BEEF-vdW gives seligmannite (AsCuPbS3) an atomic volume of 24.4 A^3/atom. Experiment gives AsCuPbS3 (Pmn21) a volume of 22.44 Å³/atom (diffraction).